Simulation summary

formula & symmetry & system & theory & remark & result & lab value \\
\hline
VPBr & P6$_3$mc, hexagonal & freestanding sheet, 2 layers & DFT-LDA & - & density of states within about 0.2 eV of the Fermi level 0.977 states/eV per atom; spin polarisation near the Fermi level -9.45 %; largest spin moment on one atom 0.263 μB & - \\
NiSi & - & (100) slab, about 10 Å thick & DFT-LDA & - & density of states within about 0.2 eV of the Fermi level 0.427 states/eV per atom & - \\
MnZnTe$_2$ & P$\bar{3}$m1, trigonal & - & GGA-PBE & - & density of states within about 0.2 eV of the Fermi level 0.413 states/eV per atom; mean Fermi velocity 4.037 10⁵ m/s; spin polarisation near the Fermi level 8.69 %; largest spin moment on one atom 4.247 μB & - \\
Cu(111) surface & Fm$\bar{3}$m, cubic & 10.3 Å film & DFT-LDA & - & density of states within about 0.2 eV of the Fermi level 0.314 states/eV per atom & - \\
C49 TiSi$_2$(001) surface & Cmcm, orthorhombic & 10.7 Å film & GGA-PBE & - & density of states within about 0.2 eV of the Fermi level 0.318 states/eV per atom & - \\
YTaC2 & R-3m & - & RPBE & - & density of states within about 0.2 eV of the Fermi level 0.166 states/eV per atom & - \\
Fe3Pt & - & (111) film, about 11 Å thick, with Mn for the outermost Fe & GGA-PBEsol & - & density of states within about 0.2 eV of the Fermi level 1.245 states/eV per atom; spin polarisation near the Fermi level -37.24 %; largest spin moment on one atom 3.339 μB & - \\
PbTe & - & (001) film, about 10 Å thick, with Cd for the outermost Pb & GGA-PBEsol & doubtful & density of states within about 0.2 eV of the Fermi level 0.444 states/eV per atom & - \\
MnFe5 & C2/m & (100) surface, 10.2 Å film & GGA-PBEsol & - & density of states within about 0.2 eV of the Fermi level 1.162 states/eV per atom; spin polarisation near the Fermi level 30.69 %; largest spin moment on one atom 2.450 μB & - \\
CV$_2$ & P$\bar{3}$m1, trigonal & - & DFT-LDA & - & density of states within about 0.2 eV of the Fermi level 0.594 states/eV per atom; mean Fermi velocity 2.104 10⁵ m/s & - \\
Hf$_2$CN & R$\bar{3}$m, rhombohedral & - & GGA-PBEsol & - & density of states within about 0.2 eV of the Fermi level 0.228 states/eV per atom & - \\
ScCuP$_2$(100) surface & P4/nmm, tetragonal & 3.6 Å film & GGA-PBE & - & density of states within about 0.2 eV of the Fermi level 0.287 states/eV per atom & - \\
FeB-type MnB(001) surface & - & 6.1 Å film & r²SCAN & - & density of states within about 0.2 eV of the Fermi level 0.585 states/eV per atom; spin polarisation near the Fermi level -12.45 %; largest spin moment on one atom 3.268 μB & - \\
HfZrCN & Pmn2$_1$, orthorhombic & - & GGA-PBEsol & - & density of states within about 0.2 eV of the Fermi level 0.354 states/eV per atom & - \\
tetrataenite (NiFe) & - & - & GGA-PBEsol & - & density of states within about 0.2 eV of the Fermi level 0.636 states/eV per atom; mean Fermi velocity 4.565 10⁵ m/s; spin polarisation near the Fermi level -31.71 %; largest spin moment on one atom 2.533 μB & Fe0.5Ni0.5 (alloy, Fm-3m): ordered moment 2.6 μB (for Fe, neutron diffraction and magnetometry) \\
Y$_3$Ag$_2$ & - & (100) slab, about 8 Å thick & GGA-PBE & - & density of states within about 0.2 eV of the Fermi level 1.345 states/eV per atom & - \\
orthorhombic PtSi & Pnma & (100) surface, 8.4 Å film & GGA-PBEsol & - & density of states within about 0.2 eV of the Fermi level 0.354 states/eV per atom & - \\
HfLiGa(11$\bar{2}$0) surface & P$\bar{6}$m2, hexagonal & 4.4 Å film & GGA-PBE & - & density of states within about 0.2 eV of the Fermi level 1.157 states/eV per atom & - \\
B2 CoAl & Pm-3m & (110) surface, 6.0 Å film & GGA-PBE & - & density of states within about 0.2 eV of the Fermi level 0.899 states/eV per atom & - \\
CaCdZn & Ima2, orthorhombic & - & GGA-PBE & - & density of states within about 0.2 eV of the Fermi level 0.570 states/eV per atom & - \\
ReSTe & R3m, rhombohedral & freestanding sheet, 1 layer & r2SCAN+rVV10+SOC & - & density of states within about 0.2 eV of the Fermi level 0.817 states/eV per atom & - \\
LaSb$_2$(110) surface & Cmce, orthorhombic & 9.0 Å film & GGA-PBE & doubtful & density of states within about 0.2 eV of the Fermi level 0.400 states/eV per atom & - \\
Fe$_2$Si & I4/mmm, tetragonal & - & r²SCAN & - & density of states within about 0.2 eV of the Fermi level 0.663 states/eV per atom; mean Fermi velocity 3.460 10⁵ m/s; spin polarisation near the Fermi level -27.40 %; largest spin moment on one atom 1.811 μB & - \\
α-Mg(10$\bar{1}$0) surface & - & 5.5 Å film & PBE+D3(BJ) & - & density of states within about 0.2 eV of the Fermi level 0.515 states/eV per atom & - \\
Ta$_2$WSi$_6$(001) surface & C222, orthorhombic & 19.7 Å film & GGA-PBE & - & density of states within about 0.2 eV of the Fermi level 0.483 states/eV per atom & - \\
beta-Sn & I41/amd & (001) surface, 4.0 Å film & DFT-LDA & doubtful & density of states within about 0.2 eV of the Fermi level 0.657 states/eV per atom & - \\
B27 TiSi(001) surface & - & 5.0 Å film & GGA-PBEsol & - & density of states within about 0.2 eV of the Fermi level 1.262 states/eV per atom & - \\
TiAl(11$\bar{2}$0) surface & P$\bar{6}$m2, hexagonal & 8.5 Å film & GGA-PBEsol & - & density of states within about 0.2 eV of the Fermi level 0.898 states/eV per atom & - \\
Cr$_2$AsSb(100) surface & Pmn2$_1$, orthorhombic & 5.5 Å film & GGA-PBEsol & - & density of states within about 0.2 eV of the Fermi level 0.603 states/eV per atom; spin polarisation near the Fermi level 47.68 %; largest spin moment on one atom 3.178 μB & - \\
TiZrCN & P4/mmm, tetragonal & - & GGA-PBEsol & - & density of states within about 0.2 eV of the Fermi level 0.322 states/eV per atom; mean Fermi velocity 6.199 10⁵ m/s; shear modulus (Hill average) 185.8 GPa; Young's modulus (Hill average) 449.1 GPa; elastic constant C11 473.6 GPa; elastic constant C12 155.8 GPa & TiZrCN (alloy, Fm-3m): Young's modulus 430 GPa (sound velocity) \\
Ag$_2$CuSn(010) surface & P2$_1$/m, monoclinic & 4.5 Å film & GGA-PBE & - & density of states within about 0.2 eV of the Fermi level 0.432 states/eV per atom & - \\
HfTaSi(010) surface & Ima2, orthorhombic & 9.5 Å film & r²SCAN & - & density of states within about 0.2 eV of the Fermi level 0.793 states/eV per atom & - \\